Simulation summary

spinel Ni3O4 was studied in GGA-PBEsol, where its mean density of states in a window of roughly ±0.4 eV centred on E_F equals 0.683 states/eV per atom.
Within r²SCAN, neutral Al on the P site in Al2NP [R-3m] (supercell size: 28 atoms) is found to have a mean density of states in a window of roughly ±0.4 eV centred on E_F of 0.129 states/eV per atom.
Within PBE0@PBE, a sheet of CdTeMoO6 [P-421m] (1 layer) is found to have a theoretical energy gap of 5.5 eV. As measured, bulk CdTeMoO6 (tetragonal, P-421m) has a band gap of 3.59 eV.
Within GGA-PBEsol, K2Ag4Cl4IBr [Pm] is found to have a theoretical energy gap of 1.9 eV.
HfSnO4 [P2/c] was studied in GGA-PBE, where its average volume per atom equals 14 Å3/atom.
Within GGA-PBEsol, the (111) surface of Rh [Fm-3m] (11.1 Å film) is found to have a work function Φ of 5.3 eV. Experimentally, the (111) surface of Rh (Fm-3m) has a work function of 5.46 eV (single crystal, (111) face, recommended value from a review of measurements).
Rb substituting for Cs in tetragonal CsO2 [I4/mmm] (1 in 8) was studied in rSCAN (remark: doubtful), where its mean density of states in a window of roughly ±0.4 eV centred on E_F equals 1.327 states/eV per atom.
Within GGA-PBE, an atomically thin sheet of SnGeH (fluorine replacing the outermost hydrogen) is found to have a mean nearest-neighbour distance of 2.101 Å, a thickness t measured between outermost atomic centres of 9.168 Å and a distance from a substituent to the closest unsubstituted atom of the slab of 1.785 Å.
Within PBE+D3(BJ), Sb substituting for Se (site 1 of 6) in HfZrSnSe6 [P3m1] (1 in 24) is found to have an a-axis length of 3.751 Å, a unit-cell edge length c of 18.40 Å, an average distance from the dopant site to its 3 nearest neighbors of 2.945 Å and a change in cell volume per atom of 0.581 %.
Within GGA-PBEsol, neutral Zr on the vanadium site in MgCu2-type ZrV2 (24-atom simulation cell, V-rich chemical potentials) is found to have an E_f of 0.5 eV.
the potassium yttrium tetrafluoride(11-20) surface [R-3m] (t_film = 8.1 Å) was studied in GGA-PBE, where its mean nearest-neighbour distance equals 2.263 Å, its z_max − z_min of the slab's atomic positions equals 6.453 Å and its minimum interatomic distance equals 2.127 Å.
cubic rubidium hexabromostannate was studied in r²SCAN (remark: doubtful: it includes the strain energy of another functional's geometry), where its E_f equals -1.5 eV per atom.
MnFePdSi [F-43m] was studied in r²SCAN (remark: doubtful: it includes the strain energy of another functional's geometry), where its E_f equals -0.3 eV per atom.
Within MACE-MPA-0 (machine-learned potential), Li3GaAlInO6 [Cm] is found to have a bulk modulus K of 115 GPa.
Within r²SCAN, the (001) surface of C54 TiSi2 [Fddd] (10.6 Å film) is found to have a mean density of states in a window of roughly ±0.2 eV centred on E_F of 0.515 states/eV per atom.
Within HSE06@PBE, an atomically thin sheet of HfSn3Se2S6 is found to have a conduction band minimum below the vacuum level of 5.6 eV.
A Sn dopant on a P site (next to 3 Al and 1 In) in CuPt-type In0.5Al0.5P (1 out of 14) was studied in MACE-MPA-0 (machine-learned potential), where its substitutional energy equals 1.3 eV.
the rock salt indium arsenide(001) surface (t_film = 14.1 Å) was studied in PET-MAD-S 1.6 (machine-learned potential), where its surface energy per unit area equals 0.4 J m⁻². In the lab, InAs (F-43m) shows a surface energy of 0.43 J/m² (single crystal, (110) face, indentation).
Ag2Ni3Sn2 [Cm] was studied in MACE-MPA-0 (machine-learned potential), where its Hill shear modulus equals 24.92 GPa, its E_VRH equals 67.94 GPa, its Poisson's ratio (Voigt–Reuss–Hill average) equals 0.363, its aggregate compressional wave velocity V_P equals 3.658 km/s, its aggregate shear-wave velocity V_S equals 1.695 km/s and its Debye temperature from elastic constants equals 220.1 K.
Within GGA-PBE, La substituting for Sr in a sheet of Sr2CuO2I2 (12.5% La) is found to have a mean density of states in a window of roughly ±0.4 eV centred on E_F of 0.108 states/eV per atom.
Within PET-OMAD-S (machine-learned potential), neutral Si on the Ru site in RuNiGeSi [P21] (32-atom supercell, referenced to the pure elements) is found to have an E_f of 2.9 eV.
Within GGA-PBE, a neutral Se-on-Sn antisite in a sheet of ZrSnSe4 (36-atom cell, from the pure elements) (remark: doubtful) is found to have an E_f of 1.5 eV.
HfSnC2 [Cm] was studied in GGA-PBE (remark: doubtful), where its directional harmonic mean hole mass ⟨1/m_h*⟩⁻¹ equals 2.889 m_e.
Within PBE+D3(BJ), a neutral Bi vacancy (next to 3 Bi and 3 Se) in laitakarite (Bi4Se3) (28-atom simulation cell, Se-rich chemical potentials) is found to have an E_f of 1.0 eV.
The (010) surface of BeZn2S2Te [Imm2] (5.9 Å film) was studied in GGA-PBE, where its theoretical energy gap equals 0.9 eV.
An Au dopant on a Pd site in ZrTi2PdSi4 [Pm] (1 out of 4) was studied in GGA-PBE, where its substitutional energy equals 1.4 eV.
An atomically thin sheet of ZrPt2Se3Te3 [Cm] (1L) was studied in DFT-LDA, where its theoretical minimum vertical band gap equals 0.468 eV.
ordered Sr1.5Ca0.5ZnN2 [Amm2] was studied in MACE-MPA-0 (machine-learned potential), where its bulk modulus K equals 67 GPa.
Within EAM (force field), the AgAl(11-20) surface [R-3m] (t_film = 7.4 Å) is found to have a surface energy per unit area of 1.1 J m⁻².
the molybdenum tetraboride(110) surface [Immm] (t_film = 12.6 Å) was studied in r²SCAN, where its work function Φ equals 5.1 eV.
An atomically thin sheet of ordered HfSe1.5S0.5 was studied in TPSS (remark: doubtful: it includes the strain energy of another functional's geometry), where its mixing energy relative to isostructural HfSe2 and HfS2 sheets equals 1.654 meV/atom.
the ordered Mg0.2Cd0.8S0.8Te0.2(100) surface [I-4m2] (t_film = 8.6 Å) was studied in HSE, where its theoretical minimum vertical band gap equals 1.953 eV.